Simulation summary

1. Cu2ZnSnSe4 (Pmm2), temperature: 600, doping: 20: r²SCAN two-signed Seebeck coefficient at 600 K -31 μV/K
2. AgSn5As3P (R3m): r²SCAN, for the best-conducting or the mean polarisation lowest plasmon energy (best-conducting or mean polarization) 15.90 eV
3. ThCoGe3 (I4mm): r²SCAN bulk resistivity at room temperature 23.6 μΩ-cm
4. ThFe3Co2 (P6/mmm): r²SCAN magnetization M 1.68 Bohr magnetons per atom
5. KAlTiO4 (Pnn2): r²SCAN ΔH_f -3.05 eV per atom
6. Ca2Ir3P (R-3m): r²SCAN ΔH_f -0.68 eV per atom
7. LiLaPo2 (P-3m1): r²SCAN+rVV10 theoretical density 6.96 g/cm³, cohesive energy 3.99 eV per atom
8. wurtz-stannite Ag2CdGeS4: r²SCAN+rVV10 (remark: without LO-TO splitting) highest phonon wavenumber at q = 0 (without LO–TO splitting) 391 cm⁻¹
9. AgHgSI (Pmma): r²SCAN+D4 closest approach in energy of the top valence band to the next lower band around the VBM 0.00 eV, smallest principal effective mass of holes 0.83 mₑ, effective hole mass m_h* along the direction of largest mass 5.59 mₑ, separation ΔE between the top valence band and the next lower band at the hole band edge 0.29 eV
10. TiReRuGa (F-43m): r²SCAN volume per atom 14.3 Å³/atom
11. BeICl (Cmmm): rev-vdW-DF2 magnetization M 0.00 Bohr magnetons per atom
12. CdP2 (Pna2_1): r²SCAN+rVV10 with independent particles and HSE06's gap independent-particle electronic dielectric constant 8.41, polarization anisotropy of the absorption onset 0.02 eV, theoretical maximum solar cell efficiency for a film 500 nm thick 10.4 %, abs. coeff. (589 nm) 0.00 per μm; vs measured: CdP2 (tetragonal): electronic permittivity 7.7 (single crystal, along c, 300 K, infrared reflectivity oscillator fit)
13. cotunnite-type BaH2: r²SCAN+rVV10 volume per atom 18.2 Å³/atom; vs measured: volume 18.54 Å³/atom (diffraction)
14. CaPrCo2O6 (R32): r²SCAN volume per atom 10.8 Å³/atom
15. BaSbO3 (Fm-3m): r²SCAN+rVV10 volume per atom 15.1 Å³/atom
16. Pt4Ag4Cd (I4/mmm): PBEsol logarithmic average phonon frequency ω_log 11.4 meV, λ × mean-squared phonon energy 24 meV²
17. reedmergnerite (NaSi3BO8): r²SCAN highest Γ-point phonon frequency without LO–TO splitting 1176 cm⁻¹, position of the strongest Raman peak above 50 cm⁻¹ 579 cm⁻¹, differential Raman cross-section per unit volume of the most intense peak above 50 cm⁻¹ 11.5 10⁻⁹ per cm and steradian, differential Raman cross-section per unit volume summed over all non-LO lines above 50 cm⁻¹ 68.8 10⁻⁹ per cm and steradian, area fraction of the most intense Raman band among all bands above 50 cm⁻¹ (excluding longitudinal modes) 17 %
18. SrCdC4 (Fmmm), wavelength: 450, thickness: 10: r²SCAN smallest principal plasma frequency ħω_p 1.41 eV, ratio of the second-largest to the largest principal plasma energy 0.99, reflectance (450 nm) 46 %, −ε_1/ε_2 at 450 nm 0.23, L* colour parameter 79, a* (redness/greenness) -1
19. KBa2NH2 (R-3m): r²SCAN+rVV10 theoretical density 4.09 g/cm³, signed distance to the hull of all other phases (positive above) 18 meV atom⁻¹, cohesive energy 3.06 eV per atom
20. PtRhSI5 (P-1): r²SCAN+rVV10 ΔH_f -0.28 eV per atom
21. YNiBeSi (Cmcm): PBEsol theoretical density 5.14 g/cm³, N(E_F) 0.50 per eV per atom
22. Sr6PbSn2Se9 (Cm): HSE06 computed E_gap with SO coupling 2.09 eV
23. CaGeN2 (P2_12_12_1): r²SCAN volume per atom 13.0 Å³/atom
24. Na5AgBiAs (P-6m2): r²SCAN magnetization M 0.00 Bohr magnetons per atom